Calculated properties

PBEsol run on SrIr2 (space group Fd-3m) finished: volume = 18.6 Å3/atom
PET-OMAD-S (machine-learned potential) run on CuAu-ordered In₀.₅Ga₀.₅P finished: volume = 22.7 Å3/atom
PBEsol run on trigonal Ag2 Au1 In1 (space group No. 164) finished: volume = 18.2 Å3/atom
revPBE+D3(BJ) run on hexagonal B1 N1 (space group No. 194) finished: energy difference ΔE with respect to the zincblende phase = 1758 meV atom⁻¹
PBE+rVV10L run on D022 TaAl₃ (space group No. 139) finished: density of states N(E) averaged over approximately E_F ± 0.2 eV = 0.162 states/eV per atom, mean Fermi speed = 3.423 10⁵ m/s, intraband plasma frequency ω_p (isotropic average) = 1.965 eV, ab-plane unscreened plasma frequency = 1.905 eV, Drude plasma frequency for light polarized along c = 2.081 eV, direction-averaged ρλ = 48.30 10⁻¹⁶ Ω m²
PBEsol run on white tin (Sn), +2.4% biaxial strain in (001), no Poisson relaxation (remark: doubtful) finished: E_strained − E_unstrained = 11.23 meV atom⁻¹
MEAM (force field) run on L12 PtCu₃, under 3 GPa pressure finished: volume = 12.5 Å3/atom
PBEsol run on cubic Be1 S4 Zn3 (space group No. 215) finished: E_form = -0.87 eV per atom
r²SCAN run on tetragonal C2 Ta1 Zr1 (space group No. 123) finished: e-ph resistivity at 300 K (I ∥ ab) = 23.04 μΩ·cm, phonon resistivity ρ_ph parallel to c at T = 300 K = 16.89 μΩ·cm, electron-phonon mass enhancement parameter λ = 0.707, mean free path l_e of conduction electrons at 300 K = 5.397 nm
PET-OMAD-S (machine-learned potential) run on CsCl-type RbBr (space group No. 221) finished: bulk modulus B = 17 GPa [measured: bulk modulus 16.3 GPa (extrapolated to zero pressure, where this structure is unstable, at 300 K, by x-ray diffraction under compression, on a polycrystal)]
PET-MAD-S 1.6 (machine-learned potential) run on trigonal C2 Si1 W1 (space group No. 156) finished: lowest Γ-point phonon frequency excluding acoustic modes (imaginary reported as negative) = 169.6 cm⁻¹
LAK run on MgZnTe2 (space group P-4m2), -3% biaxial strain in the (001) plane finished: calculated band-gap energy = 2.25 eV